According to rVV10, ε-indium monoselenide (shear strain of +2.25% between the [1-100] and [0001] directions) has a lowest zone-centre optic mode frequency (negative when imaginary) of 18.05 cm-1.
According to r²SCAN, RbRhF6 (space group #166) has a largest single-site spin moment (m_max) of 1.121 Bohr magnetons.
At the BEEF-vdW level, Ba2HfPdO6 (space group #225) (remark: doubtful) shows a hole eff. mass (directional harmonic avg.) of 2.881 m0.
At the GGA-PBEsol level, CsKPb2O3 (space group #5) shows a hole eff. mass (directional harmonic avg.) of 0.345 m0, a VRH shear modulus G of 9.86 GPa, a VRH-averaged elastic modulus E of 25.31 GPa, a Γ-point frequency of the computational cell's topmost phonon branch of 572.1 cm-1, a ΔH_mix relative to K2Pb2O3 (I213) and Cs2Pb2O3 (I213) of 13.34 meV per atom and a Voigt-Reuss-Hill Poisson ratio ν_VRH of 0.284.
According to PET-OMat-S (machine-learned potential), Ti2Al5Ag (space group #38) has a shear sound speed (polycrystalline) of 3.772 km/s and a Debye characteristic temperature from elastic data of 494.7 K.
According to GGA-PBEsol, WNi2Ag (space group P4/mmm) (remark: without LO-TO splitting) has a highest Γ-point phonon frequency of 257 cm-1.
At the GGA-PBEsol level, hexagonal yttrium disilicide (shear strain of +2.4% between the [0001] and [1-100] directions) shows a lowest zone-centre optic mode frequency (negative when imaginary) of 140.1 cm-1.
At the HSE level, Hg5Sn3Se8 (space group #166) shows an electronic DOS in a window of about ±0.4 eV centered on the Fermi energy of 0.218 states/eV per atom.
According to r²SCAN, LaYV2O8 (space group #119) has an E_f of -3.3 eV per atom.
Measurements on NbB2 (P6/mmm) find a resistivity of 32 μΩ cm (hexagonal). At the GGA-PBEsol level, hexagonal niobium diboride shows an electrical resistivity at 300 K of 9 micro-ohm cm.
Experimentally, unstrained MgTe (β, wurtzite, P63mc) has a band gap of 3.49 eV (direct). According to BLYP, wurtzite MgTe (space group P63mc) (-1% uniaxial strain along [11-20]) has a computed electronic band gap of 2.3 eV.
At the AM05 level, Sc3RhNi2 (space group P4/mmm) shows an electronic DOS in a window of about ±0.2 eV centered on the Fermi energy of 0.594 states/eV per atom.
At the DFT-LDA level, SrPd2In (space group #194) (ε_[11-20] = +1%, uniaxial) shows an average volume per atom of 22 Å3/atom.
At the DD-r²SCANH level, LiCd2InTe4 (space group I-42m) shows a computed electronic band gap of 2.3 eV.
At the r²SCAN+SOC level, HfZrTa2Si2 (space group #8) shows an average volume per atom of 17 Å3/atom.
As measured, unstrained SrNbNO2 (alloy, I4/mcm) has a band gap of 1.9 eV (optical absorption edge). At the HSE level, SrNbNO2 (space group #108) (ε_[110] = -1%, uniaxial) shows a computed electronic band gap of 2.9 eV.
According to PET-MAD-S 1.6+D3(BJ) (machine-learned potential), Cs3K2AuSb2 (space group #166) (remark: without LO-TO splitting) has a highest Γ-point phonon frequency of 169 cm-1.
At the WC level, Cd4ZnS3Se2 (space group #44) shows a computed electronic band gap of 0.6 eV.
According to r²SCAN, WMoSn (space group #139) ((001) in-plane biaxial strain of +1%) (remark: without LO-TO splitting) has a highest Γ-point phonon frequency of 250 cm-1.
According to GGA-PBEsol, LaZn2P2 (space group #139) has a K_0 of 89 GPa.
According to rVV10, titanium dichloride (space group #160) has an average volume per atom of 20 Å3/atom.
At the rev-vdW-DF2 level, Bi2S2Se (space group #166) (ε_[1-100] = +1.6%, uniaxial) shows a computed electronic band gap of 0.4 eV.
According to HSE, Li4CuNI2 (space group #71) has a computed electronic band gap of 2.5 eV.
At the GW (G0W0@r²SCAN) level, HgZn3SeTe3 (space group #160) (under 2 GPa pressure) shows a computed electronic band gap of 0.8 eV.